Formula, Space group, System, Functional, Remark, Result, experimental value
ordered CdSe0.5Te0.5, R3m, lattice fixed to that of Hg2SeTe, DFT-LDA, -, bulk elastic modulus 46 GPa, -
ordered Sn0.125Si0.875, P3m1, (0001) in-plane biaxial strain of +2%, GFN1-xTB (tight binding), -, strain energy E_s 8.182 meV per atom; mean in-plane stress σ_∥ (positive = tensile) 2.849 GPa, -
hafnium germanate, P2/c, -, DFT (PBEsol), -, formation energy from the elements -2.62 eV per atom, -
ordered Ge0.9Si0.1, I-4m2, [001]–[100] shear strain: +2.4%, HSE06 hybrid DFT, "doubtful: the step to a band edge, which was taken from another method's bands, may not hold here", calculated energy gap 0.65 eV, -
LaRu3Si2, P6/mmm, -1.2% biaxial strain in the (0001) plane, DFT (PBEsol), -, a 5.542 Å; unit-cell parameter c 3.637 Å; D_calc 8.554 g/cm3; avg. NN distance r_NN 2.552 Å; distance from silicon to the closest atom in its first coordination shell 2.422 Å; maximum distance from Si to its first-shell neighbors 2.422 Å, "unstrained LaRu3Si2 (P6/mmm): a = 5.676, c = 3.558 Å (powder XRD at room temperature)"
HfTa2Nb2C5, R-3m, (0001) in-plane biaxial strain of -3%, DFT (PBE), -, a 3.095 Å; unit-cell parameter c 39.87 Å; D_calc 11.84 g/cm3; avg. NN distance r_NN 2.217 Å; distance from hafnium to the closest atom in its first coordination shell 2.266 Å; maximum distance from Hf to its first-shell neighbors 2.266 Å, -
ordered Ba0.5Ca0.5HfO3, Pm, +2.25% [010] uniaxial strain, PET-MAD-S 1.6 (machine-learned potential), -, strain energy E_s 4.909 meV per atom; uniaxial stress (tension positive) 5.018 GPa, -
ordered Sn0.5Si0.5O2, Cmmm, [100]–[010] shear strain: +6.75%, GW (G0W0@LDA), -, calculated energy gap 4.32 eV, -
LiBiO2, P4mm, -, PBE+D3(BJ), -, V/N 13.8 Å³ per atom, LiBiO2 (Ibam): volume = 14.51 Å³/atom (diffraction)
indium mononitride, -, -, DFT (PBE), -, lowest zone-centre optic mode frequency (negative when imaginary) 83.92 cm^-1, -
rutile hafnium(IV) oxide, P4_2/mnm, -, DFT-LDA, -, V/N 12.1 Å³ per atom, HfO2 (P21/c): volume = 11.53 Å³/atom (diffraction)
sodium metatantalate, R3c, -, DFT (PBEsol), doubtful, avg. NN distance r_NN 2.039 Å, -
tin ditelluride, -, atomically thin sheet, r2SCAN meta-GGA, doubtful: the gap is so narrow that the bands may be crossed or inverted, calculated minimum vertical band gap 0.471 eV, -
ordered Sc0.5In0.25Al0.25N, C2/m, -, DFT (PBE), without LO-TO splitting, highest-frequency Γ mode without LO–TO splitting 635 cm^-1, -
PbVCSn, Pmm2, -, PBE+D3(BJ), -, density of states within about 0.2 eV of the Fermi energy 0.668 states/eV per atom, -
ordered MoSe1.25S0.75, Cm, +1% [010] uniaxial strain, LAK, doubtful, electron effective mass 0.84 m_e, -